Within DFT-HSE06, Au2InSn (I-4m2) is found to have a calculated E_gap of 0.00 eV.
TiZn2Si (C2/m) was studied in DFT-HSE06, where its calculated E_gap equals 0.00 eV.
FeB-type MnB (Pnma, no. 62) (biaxially strained by +2% in the (100) plane) was studied in DFT-r2SCAN, where its calculated E_gap equals 0.00 eV. As measured, unstrained MnB (Pnma) has a band gap of 0 eV (a metal, no gap).
Within MS0, Zr2CO (R-3m, no. 166) (under 2 GPa pressure) is found to have a calculated E_gap of 0.00 eV.
wurtzite-stannite Cu2CdSiS4 was studied in DFT (LDA), where its calculated E_gap equals 0.97 eV. In the lab, it shows a band gap of 2.52 eV (powder, UV/Vis/NIR diffuse reflectance).
CsMgAuSe2 (Cmme, no. 67) (at the lattice parameters of CsMgAuTe2) was studied in r²SCAN+SOC, where its calculated E_gap equals 2.28 eV.
Within DFT-HSE06, Ag3PS4 (P-43m, no. 215) (biaxially strained by +1% in the (111) plane) is found to have a calculated E_gap of 1.17 eV. As measured, unstrained Ag3PS4 (Pmn21) has a band gap of 2.43 eV (powder, diffuse reflectance).
YPd2Al (R-3m, no. 166) was studied in DFT-HSE06, where its calculated E_gap equals 0.00 eV.
ZnCdSe2 (Pmc21, no. 26) was studied in DFT-HSE06, where its calculated E_gap equals 1.83 eV. When ZnCdSe2 (alloy, F-43m) is measured, the band gap is 2.1 eV (experimental value quoted from Adachi's 2009 compilation).
Pb6S2TeSe3 (Amm2) was studied in DFT-HSE06, where its calculated E_gap equals 0.76 eV.
Within r²SCAN+rVV10, ZrSeHI (Cm) is found to have a calculated E_gap of 1.85 eV.
Within AK13, CsSrIrH6 (F-43m, no. 216) is found to have a calculated E_gap of 4.47 eV.
Within rSCAN, hexagonal BaBr2 (+1.5% uniaxial deformation along [1-100]) is found to have a calculated E_gap of 4.21 eV.
CaNiCu (Imma) was studied in HSEsol, where its calculated E_gap equals 0.00 eV.
Within DFT-HSE06, RbAuICl (Cm) (on the lattice of KAuICl) is found to have a calculated E_gap of 4.29 eV.
Ba3Ti2S6 (I4/mmm, no. 139) (biaxially strained by +0.5% in the (001) plane) was studied in DFT-r2SCAN, where its calculated E_gap equals 0.00 eV.
AgCu2SbTe4 (I-42m, no. 121) (under 4 GPa pressure) was studied in optB86b-vdW, where its calculated E_gap equals 0.00 eV.
Within DFT-HSE06, In3Ga3AlAs7 (R3m, no. 160) is found to have a calculated E_gap of 0.66 eV.
Within DFT-HSE06, Ag3CeBi2 (P-3m1, no. 164) is found to have a calculated E_gap of 0.00 eV.
SrPb2Te3 (P-3m1) was studied in DFT-HSE06, where its calculated E_gap equals 1.71 eV.
Within HISS, AgInS2 (Pmn21, no. 31) (remark: doubtful) is found to have a calculated E_gap of 0.68 eV. Experimentally, AgInS2 (chalcopyrite, I-42d) has a band gap of 1.87 eV (300 K).
Zr4Ta (P-1, no. 2) was studied in DFT-PBEsol, where its calculated E_gap equals 0.00 eV.
CsRbGe2F6 (Pm) (on the lattice of CsKGe2F6) was studied in DFT-PBEsol, where its calculated E_gap equals 3.46 eV.
Within PBEsol+U, Be4ZnSe5 (R3m, no. 160) is found to have a calculated E_gap of 2.07 eV.